## TiSi5C6 (P3m1)
DFT (LDA) results
volume: 10.5 Å³/atom

## Ga2AsBi (P-4m2)
PBE+D3(BJ) results
theoretical band gap: 0.00 eV

## Ga4SbP4As (R3m), on the lattice of Ga4AlP4As
DFT-PBEsol results
theoretical band gap: 0.00 eV

## CsCl-type VMn, -1% biaxial strain in the (001) plane
PET-OMat-S (machine-learned potential) results
volume: 11.7 Å³/atom
experimental value: unstrained VMn (Pm-3m): volume 12.19 Å³/atom (diffraction)

## Nb3Mo3Al2 (R32)
DFT-PBE results
density of states within about 0.2 eV of the Fermi energy: 0.943 states/eV per atom

## HfZrWMo3 (R3m), +3% biaxial strain in the (0001) plane
DFT-PBEsol results
unit-cell parameter a: 5.467 Å
c: 12.72 Å
ρ: 11.22 g/cm³
mean nearest-neighbour distance: 2.788 Å
smallest first-neighbour distance of hafnium: 3.078 Å
first-shell Hf bond distance (max.): 3.325 Å

## K2YV5O15 (Cmmm)
PBE+U results
volume: 11.9 Å³/atom

## VNbO4 (Cmmm), -2% uniaxial strain along [100]
DFT-PBEsol results
unit-cell parameter a: 6.437 Å
lattice parameter b: 6.642 Å
c: 2.989 Å
ρ: 5.401 g/cm³
mean nearest-neighbour distance: 1.963 Å
smallest first-neighbour distance of niobium: 1.966 Å

## CeB6 (cerium hexaboride) (Pm-3m)
DFT-r2SCAN results
maximum local spin moment: 0.747 μB
experimental value: ordered moment 0.7 μB (CaB6 type, for Ce, 1.3 K)

## Pt2Ge (Pnma)
DFT-r2SCAN results
density of states within about 0.4 eV of the Fermi energy: 0.228 states/eV per atom

## Ba3Ti2SnO9 (Cmmm), -1.2% uniaxial strain along [100]
DFT-r2SCAN results
theoretical band gap: 2.73 eV

## Cs2TeSe2 (Cmc2_1), +1.6% uniaxial strain along [010], other dimensions held
DFT-PBE results
directionally averaged hole effective mass (harmonic mean): 1.623 m_e
E_strain: 0.476 meV/atom
uniaxial tensile stress (negative in compression): 0.350 GPa

## RuCoPdSi6 (I4mm)
DFT-PBEsol results
density of states at the Fermi energy: 0.390 states/eV per atom

## MnZnO2 (P3m1)
SevenNet-l3i5 (machine-learned potential) results
bulk modulus B: 95 GPa

## MgF2 (magnesium fluoride) (Imma), started as Imma
revPBE+D3(BJ) results
ΔEf: -3.21 eV atom⁻¹
experimental value: MgF2 (P42/mnm): formation enthalpy -268.4 kcal/mol (single crystal, 298.15 K, reaction calorimetry)

## ZrMoO5 (Pm), +2% biaxial strain in the (010) plane
DFT-PBEsol results
remark: doubtful
electron band mass: 0.70 m_e

## MgPb (C2/m)
DFT-PBEsol results
density of states within about 0.2 eV of the Fermi energy: 0.430 states/eV per atom
Fermi velocity averaged over the Fermi surface: 9.343 10⁵ m/s

## Mg2ScTa (Pmm2)
PET-OMat-S (machine-learned potential) results
ΔEf: 0.25 eV atom⁻¹

## LaPd2As2 (I4/mmm), +1% biaxial strain in the (001) plane
PET-OMAD-S (machine-learned potential) results
lowest zone-center optical phonon frequency (negative if imaginary): 27.29 1/cm

## post-perovskite calcium iridate, at 8 GPa
DFT-PBE results
remark: doubtful
density of states within about 0.2 eV of the Fermi energy: 0.576 states/eV per atom
maximum local spin moment: 0.315 μB

## LaOBiS2 (P4/nmm)
r2SCAN+D3(BJ) results
volume: 22.7 Å³/atom

## Nb3P (I-42m)
DFT-PBE results
density of states within about 0.4 eV of the Fermi energy: 0.835 states/eV per atom

## HfZn2Ga (P4/mmm)
PET-OMat-S (machine-learned potential) results
second-order elastic constant C44: 65.37 GPa
VRH Poisson's ratio: 0.271
aggregate compressional wave velocity VP: 4.295 km/s
transverse wave speed cT in a polycrystalline solid: 2.408 km/s
elastic Debye temperature θD: 313.6 K

## BiScO3 (bismuth scandate) (R3m)
DFT-PBE results
ΔEf: -2.33 eV atom⁻¹